Calculated properties

- Ir3Ga [#123]: vdW-DF-cx formation energy per atom -0.11 eV atom⁻¹
- Ba2PtSe [P4/mmm]: PET-MAD-S 1.6+D3(BJ) (machine-learned potential) atomic volume 33.9 A^3/atom
- w-BN [P63mc]: vdW-DF-cx (remark: doubtful: it includes the strain energy of another functional's geometry) relative energy vs. the P63/mmc polymorph -24.55 meV atom⁻¹
- TiCoAl [I4mm]: HSE06 hybrid DFT atomic volume 13.3 A^3/atom
- BaCuInSn [#160]: rev-vdW-DF2 near-Fermi-level density of states (DOS, window half-width ≈ 0.2 eV) 0.543 states/eV per atom, mean carrier speed at the Fermi energy 4.167 10⁵ m/s
- Pd2AgSn2 [#164]: optB88-vdW atomic volume 21.1 A^3/atom
- In2AlGa3P6 [#1]: r2SCAN meta-GGA orientationally averaged effective hole mass (harmonic average) 0.240 m_e, max. Γ phonon freq. (computed cell) 435.8 cm^-1, alloy formation enthalpy from the Cc parent compounds InAl2P3 and InGa2P3 1.263 meV atom⁻¹
- α-PbO [#129]: DFT-LDA atomic volume 19.4 A^3/atom; vs experimental value: volume 19.83 Å³/atom (295 K, diffraction)
- CaAuCuGe2 [I-4m2]: r2SCAN meta-GGA calculated electronic band gap 0.00 eV
- ZnCoB [#129]: DFT (PBEsol) (remark: without LO-TO splitting) highest phonon wavenumber at q = 0 (without LO–TO splitting) 578 cm^-1
- Cs2TaSCl5 [I4mm]: DFT (PBEsol) Debye temperature (elastic) 128.8 K
- Zr2TiVN4 [#156], in the Zr2TiNbN4 lattice: DFT (PBEsol) near-Fermi-level density of states (DOS, window half-width ≈ 0.2 eV) 0.560 states/eV per atom
- La6P2SeS3 [#5]: DFT (PBEsol) near-Fermi-level density of states (DOS, window half-width ≈ 0.4 eV) 0.455 states/eV per atom, max. Γ phonon freq. (computed cell) 270.3 cm^-1, alloy formation enthalpy from the Immm parent compounds La3PSe2 and La3PS2 2.775 meV atom⁻¹
- Ba2AlNbO6 [Fm-3m], +1.2% uniaxial strain along [111]: r2SCAN meta-GGA static relative permittivity 29.9
- PtSBr2 [#11], (100) in-plane biaxial strain of +2%: r2SCAN+rVV10 longest Pt bond length in the first coordination shell 2.502 Å, strain perpendicular to the (100) plane -2.483 %
- Ti2TaS5Se [#156]: r2SCAN+D3(BJ) near-Fermi-level density of states (DOS, window half-width ≈ 0.2 eV) 0.320 states/eV per atom